{"compound": "ordered Ba0.5Sr0.5Mg2Ti2O7", "space_group": "Cm, #8", "method": "SevenNet-l3i5 (machine-learned potential)", "volume [Å³ per atom]": 11.9}
{"compound": "NbSe4", "space_group": "P4/mcc", "method": "PET-OMat-S (machine-learned potential)", "volume [Å³ per atom]": 22.8}
{"compound": "In6AsP5", "space_group": "P31m", "method": "PET-OMat-S+D3(BJ) (machine-learned potential)", "volume [Å³ per atom]": 26.0}
{"compound": "CaNi4Sb2", "space_group": "P42/mnm", "method": "DFT (r2SCAN)", "volume [Å³ per atom]": 16.3}
{"compound": "La3Pd2Au3", "space_group": "Cmcm, #63", "method": "PET-OMAD-S (machine-learned potential)", "volume [Å³ per atom]": 23.4}
{"compound": "AgGaTe2", "space_group": "P-4m2, #115", "method": "N12", "volume [Å³ per atom]": 30.3, "expt.": "AgGaTe2 (I-42d): volume = 29.51 Å³/atom (diffraction)"}
{"compound": "Fe4CoPd2Ni", "space_group": "I4/mmm, #139", "method": "DFT-PBEsol", "volume [Å³ per atom]": 12.1}
{"compound": "PtPd3Ge2Si2", "space_group": "P4mm, #99", "method": "PET-OMat-S (machine-learned potential)", "volume [Å³ per atom]": 15.4}
{"compound": "Al3PAs2", "space_group": "P63mc, #186", "method": "DFT (r2SCAN)", "volume [Å³ per atom]": 22.1}
{"compound": "Co6LiZnGa4", "space_group": "I4/mmm, #139", "method": "SevenNet-0 (machine-learned potential)", "volume [Å³ per atom]": 11.8}
{"compound": "OsRuRh8", "space_group": "P2/m, #10", "method": "DFT-PBEsol", "volume [Å³ per atom]": 13.5}
{"compound": "Co2Fe3Ni3", "space_group": "P4mm, #99", "method": "MACE-MPA-0 (machine-learned potential)", "volume [Å³ per atom]": 11.4}
{"compound": "ordered Zr0.75Ti0.25Pd3", "space_group": "P-3m1, #164", "method": "DFT-PBEsol", "volume [Å³ per atom]": 15.4}
{"compound": "Na2LaRuO6", "space_group": "I4/mmm", "method": "DFT (r2SCAN)", "volume [Å³ per atom]": 14.9}
{"compound": "AlOCl", "space_group": "Pca21, #29", "method": "MACE-MPA-0+D3(BJ) (machine-learned potential)", "volume [Å³ per atom]": 20.3, "expt.": "AlOCl (Pmmn): volume = 16.71 Å³/atom (diffraction)"}
{"compound": "TiMoPd", "space_group": "P4/nmm, #129", "method": "DFT (r2SCAN)", "volume [Å³ per atom]": 15.5}
{"compound": "Co2AlSiGe", "space_group": "Cm, #8", "method": "DFT-PBEsol", "volume [Å³ per atom]": 12.6}
{"compound": "BiPO4", "space_group": "Cmcm, #63", "method": "DFT (r2SCAN)", "volume [Å³ per atom]": 13.4, "expt.": "BiPO4 (P21/m): volume = 13.44 Å³/atom (diffraction)"}
{"compound": "Sn2Ge5C", "space_group": "P1, #1", "method": "GFN1-xTB (tight binding)", "volume [Å³ per atom]": 22.2}
{"compound": "HfSe2I2", "space_group": "P-1", "method": "HSE06+D3", "volume [Å³ per atom]": 32.7}
{"compound": "Mg6Sn5Bi", "space_group": "Immm, #71", "method": "DFT (r2SCAN)", "volume [Å³ per atom]": 24.0}
{"compound": "Rh3Cu3Ni2", "space_group": "Amm2", "method": "SevenNet-l3i5 (machine-learned potential)", "volume [Å³ per atom]": 12.6}
{"compound": "RbNaCdO2", "space_group": "C2/c, #15", "method": "DFT-PBEsol", "volume [Å³ per atom]": 17.8}
{"compound": "rock salt HgTe", "space_group": "Fm-3m, #225", "method": "DFT-PBEsol", "volume [Å³ per atom]": 27.1, "expt.": "HgTe (F-43m): volume = 33.70 Å³/atom (diffraction)"}
{"compound": "Ti3NSe", "space_group": "Cmcm", "method": "DFT (r2SCAN)", "volume [Å³ per atom]": 13.4}
{"compound": "TiWCo5RuAl4", "space_group": "Pmmm", "method": "DFT-PBEsol", "volume [Å³ per atom]": 12.3}
{"compound": "Y2Ni6AlTl3", "space_group": "C2/m, #12", "method": "DFT (r2SCAN)", "volume [Å³ per atom]": 17.0}
{"compound": "MnFe3Co10", "space_group": "Pm, #6", "method": "MEAM (force field)", "volume [Å³ per atom]": 11.3}
{"compound": "Nb3GaC", "space_group": "Cmcm", "method": "DFT-PBEsol", "volume [Å³ per atom]": 14.6}
{"compound": "MgI2", "space_group": "P3m1", "method": "PET-OMAD-S+D3(BJ) (machine-learned potential)", "volume [Å³ per atom]": 31.0, "expt.": "MgI2 (P-3m1): volume = 34.18 Å³/atom (150 K, diffraction)"}
{"compound": "SrCu2Al3", "space_group": "P6/mmm", "method": "PET-OMAD-S (machine-learned potential)", "volume [Å³ per atom]": 17.6}
{"compound": "ordered In0.5Ga0.5Te0.5S0.5", "space_group": "Ima2, #46", "method": "MS1", "volume [Å³ per atom]": 27.5}